DFT results

At the r²SCAN level, CaThSe2 in R-3m shows a V/N of 26 Å³ per atom. According to r²SCAN, CaAl2Ge2 in P-3m1, no. 164 has a V/N of 22 Å³ per atom. Experiment gives it a volume of 21.68 Å³/atom (293 K, diffraction). At the HSE06+D3 level, ZrBr4 in P2/c shows a V/N of 31 Å³ per atom. According to r²SCAN, ZrPdGa in P-62m has a V/N of 17 Å³ per atom. At the r2SCAN+rVV10 level, V2O5 in C2/m shows a V/N of 13 Å³ per atom. As measured, V2O5 (Pmmn) has a volume of 12.80 Å³/atom (292 K, diffraction). According to r2SCAN+rVV10, CuAuTe in F-43m, no. 216 has a V/N of 20 Å³ per atom. According to r²SCAN, KZrS2 in P63/mmc, no. 194 has a V/N of 22 Å³ per atom. According to r²SCAN, Ni3GaAl4Si in P3m1, no. 156 has a V/N of 14 Å³ per atom. At the rev-vdW-DF2 level, TiOF in Pmmn shows a V/N of 12 Å³ per atom. At the r2SCAN+rVV10 level, TlZnMoO4(OH) in Pnma, no. 62 (nonmagnetic calculation) shows a V/N of 13 Å³ per atom. According to r²SCAN, Ta5Mo2 in I4/mmm, no. 139 has a V/N of 17 Å³ per atom. At the HSE06 level, K3Na(S2O3)2 in P-3m1 shows a V/N of 20 Å³ per atom. At the r²SCAN level, tantalum diantimonide in C2/m, no. 12 shows a V/N of 23 Å³ per atom. According to r²SCAN, LuGaF6 in Fm-3m has a V/N of 16 Å³ per atom. At the r²SCAN level, Li7CaGe2 in R-3m, no. 166 shows a V/N of 18 Å³ per atom. At the r2SCAN+rVV10 level, β-AuSe in C2/m shows a V/N of 23 Å³ per atom. In experiments on AuSe (C2/m), the volume is 23.02 Å³/atom (diffraction).